{"formula": "ordered Li₃As₀.₅Sb₀.₅", "sg": "P6̄m2", "xc": "PET-OMat-S (machine-learned potential)", "remark": "without LO-TO splitting", "top optical phonon [cm⁻¹]": 449}
{"formula": "Na₂RhO₂F", "sg": "P3̄m1", "xc": "r²SCAN", "remark": "without LO-TO splitting", "top optical phonon [cm⁻¹]": 529}
{"formula": "SnGe₄C", "sg": "I4̄m2", "case": "P = 3 GPa", "xc": "PET-OMat-S (machine-learned potential)", "remark": "without LO-TO splitting", "top optical phonon [cm⁻¹]": 482}
{"formula": "Sr2Fe2OS2Br2", "sg": "I4/mmm", "xc": "r²SCAN", "remark": "without LO-TO splitting", "top optical phonon [cm⁻¹]": 319}
{"formula": "MnNiIrPt intermetallic", "sg": "Pmmm", "xc": "HSE", "remark": "doubtful; without LO-TO splitting", "top optical phonon [cm⁻¹]": 252}
{"formula": "Mg3Y6Cu2Ni", "sg": "Cmmm", "case": "+1% biaxial strain in the (010) plane", "xc": "GGA-PBEsol", "remark": "without LO-TO splitting", "top optical phonon [cm⁻¹]": 217}
{"formula": "MgSc2HfO6", "sg": "R3", "xc": "r²SCAN", "remark": "without LO-TO splitting", "top optical phonon [cm⁻¹]": 676}
{"formula": "MoPtO₄ (molybdenum platinum oxide)", "sg": "I4₁md", "xc": "r²SCAN", "remark": "without LO-TO splitting", "top optical phonon [cm⁻¹]": 697}
{"formula": "Sc₃Ru₂Pt intermetallic", "sg": "Cmmm", "xc": "PET-OMat-S (machine-learned potential)", "remark": "without LO-TO splitting", "top optical phonon [cm⁻¹]": 266}
{"formula": "Na2LaBiSe4", "sg": "P2/m", "xc": "GGA-PBEsol", "remark": "without LO-TO splitting", "top optical phonon [cm⁻¹]": 177}
{"formula": "BaAlGaSe₄ (barium aluminum gallium selenide)", "sg": "Ama2", "case": "-3% uniaxial deformation along [001]", "xc": "r²SCAN", "remark": "without LO-TO splitting", "top optical phonon [cm⁻¹]": 402}
{"formula": "LaTaO₄ (lanthanum tantalum oxide)", "sg": "I4₁/amd", "case": "in the unit cell of LaVO₄", "xc": "HSE", "remark": "without LO-TO splitting", "top optical phonon [cm⁻¹]": 977, "measured": "unstrained LaTaO4 (P21/c): highest zone-centre phonon = 832 cm⁻¹ (polycrystal, 97.5% dense, infrared reflectivity fit)"}
{"formula": "AgCu₂Pt intermetallic", "sg": "I4̄m2", "xc": "GGA-PBEsol", "remark": "without LO-TO splitting", "top optical phonon [cm⁻¹]": 217}
{"formula": "CsRbMg2Sb2", "sg": "P4mm", "xc": "PET-OMAD-S (machine-learned potential)", "remark": "without LO-TO splitting", "top optical phonon [cm⁻¹]": 248}
{"formula": "AuInSn intermetallic", "sg": "P4/nmm", "xc": "GGA-PBEsol", "remark": "without LO-TO splitting", "top optical phonon [cm⁻¹]": 155}
{"formula": "Hg₃Cd₅S₅Se₃", "sg": "P3m1", "case": "in the unit cell of Hg₃Zn₅S₅Se₃", "xc": "r²SCAN", "remark": "without LO-TO splitting", "top optical phonon [cm⁻¹]": 353}
{"formula": "SrCd₃O₄ (strontium cadmium oxide)", "sg": "Pm3̄m", "xc": "HSE", "remark": "without LO-TO splitting", "top optical phonon [cm⁻¹]": 444}
{"formula": "In₅N₄P", "sg": "R3m", "case": "-1.5% uniaxial deformation along [0001]", "xc": "PET-OMat-S (machine-learned potential)", "remark": "without LO-TO splitting", "top optical phonon [cm⁻¹]": 541}
{"formula": "Pt₂AuCu intermetallic", "sg": "P4mm", "xc": "GGA-PBEsol", "remark": "without LO-TO splitting", "top optical phonon [cm⁻¹]": 222}
{"formula": "InAl₅As₃P₃", "sg": "P3m1", "case": "-3% isotropic strain within the (0001) plane", "xc": "GFN1-xTB (tight binding)", "remark": "without LO-TO splitting", "top optical phonon [cm⁻¹]": 442}
{"formula": "TiNi₂ intermetallic", "sg": "Cmcm", "xc": "SevenNet-0 (machine-learned potential)", "remark": "without LO-TO splitting", "top optical phonon [cm⁻¹]": 275}
{"formula": "ordered Ga₀.₂Al₀.₈N", "sg": "I4̄", "case": "P = 5 GPa", "xc": "GGA-PBEsol", "remark": "without LO-TO splitting", "top optical phonon [cm⁻¹]": 745}
{"formula": "Hf₂PtSi₂ (hafnium platinum silicide)", "sg": "Immm", "xc": "vdW-DF2", "remark": "without LO-TO splitting", "top optical phonon [cm⁻¹]": 435}
{"formula": "SnGeSi", "sg": "P3m1", "case": "-2% isotropic strain within the (0001) plane", "xc": "GGA-PBEsol", "remark": "without LO-TO splitting", "top optical phonon [cm⁻¹]": 450}